Simulation summary

HSE06 gives SrIrFeGe2 (I-4m2) a cell volume per atom of 19.1 Å³ per atom.

rev-vdW-DF2 gives PdPtZn10 (C2/m, No. 12) an average DOS within approximately ±0.4 eV of the Fermi level of 0.246 states/eV per atom.

PBEsol predicts that NaLi3O2 (P-4m2) has a heat of formation of -1.63 eV atom⁻¹.

r2SCAN gives Ge2Si (Imm2) (-3% uniaxial strain along [001]) a calculated direct band gap of 1.160 eV.

TM predicts that CaMn2As2 (P-3m1) (+3% biaxial strain in the (0001) plane) (remark: not the ground state) has an average DOS within approximately ±0.2 eV of the Fermi level of 0.720 states/eV per atom, a spin polarization ratio near the Fermi energy of -28.17 % and a maximum atom-resolved spin moment of 2.857 μ_B.

HSE06 gives Hf2CN (I41/amd, No. 141) a calculated band gap of 0.00 eV.

vdW-DF-cx gives ScSe (scandium monoselenide) (P63/mmc, No. 194) a cell volume per atom of 19.9 Å³ per atom. In experiments on ScSe (Fm-3m), the volume is 20.09 Å³/atom (diffraction).

PBEsol gives BaCaZn2Ge2 (P-3m1, No. 164) a cell volume per atom of 23.5 Å³ per atom.

PET-MAD-S 1.6+D3(BJ) (machine-learned potential) gives ZrTi3F8 (R3m, No. 160) a compression modulus of 50 GPa.

MACE-MPA-0 (machine-learned potential) gives MnPtAg (I4mm) (remark: without LO-TO splitting) a highest phonon wavenumber at q = 0 (without LO–TO splitting) of 189 1/cm.

r2SCAN gives ScBr2I (Cmcm) an electron effective mass m* of 0.95 m_e.

mBJ predicts that BiNbO4 (bismuth niobate) (P2/c, No. 13) has a directional harmonic mean hole mass ⟨1/m_h*⟩⁻¹ of 0.908 m_e.